Computed values

trigonal ordered In₀.₅Al₀.₅P (P3m1, no. 156), biaxially strained by -1.5% in the (0001) plane | DFT-PBEsol | longitudinal speed of sound in a polycrystal 5.901 km/s | transverse speed of sound in a polycrystal 3.127 km/s | elastic Debye temperature 369.8 K
2H-SiC | DFT-PBE (remark: without LO-TO splitting) | highest zone-center phonon frequency 816 cm-1; vs measured: SiC (3-layer polytype, F-43m): highest zone-centre phonon 795 cm⁻¹ (Raman)
L21 ZrCu₂In | DFT (LDA) | volume 15.4 Å³/atom; vs measured: volume 16.15 Å³/atom (diffraction)
Nowotny–Juza LiZnN | GW (G0W0 from PBEsol) | calculated smallest direct gap 1.534 eV; vs measured: band gap 1.91 eV (at an unstated temperature)
monoclinic As4 Ba1 Cd4 Sr1 (C2/m, no. 12) | DFT-PBEsol | density 6.224 g/cm³ | mean distance to the nearest neighbour 2.810 Å | lattice constant a 16.86 Å | lattice constant b 4.483 Å | lattice constant c 7.744 Å | β of the conventional cell 117.3 °
tetragonal Ni1 Zr2 (I4/mcm, no. 140), +1.2% uniaxial strain parallel to [100] | DFT (LDA) | calculated band gap 0.00 eV; vs measured: unstrained Ni1 Zr2 (I4/mcm): band gap 0 eV (a metal, no gap)
hexagonal Ag2 Au1 In1 (P6̄m2, no. 187) | DFT-PBEsol | elastic constant C44 32.56 GPa | Drude plasma energy (mean over directions) 7.112 eV | Drude plasma energy (in the basal plane) 7.111 eV | Drude plasma energy (along c) 7.113 eV | resistivity times mean free path, ρλ (mean over directions) 11.28 10⁻¹⁶ Ω m² | resistivity times mean free path, ρλ (in the basal plane) 10.77 10⁻¹⁶ Ω m²
hexagonal Au1 Ge1 Li1 (P6₃/mmc, no. 194) | DFT-r2SCAN | formation energy -0.35 eV/atom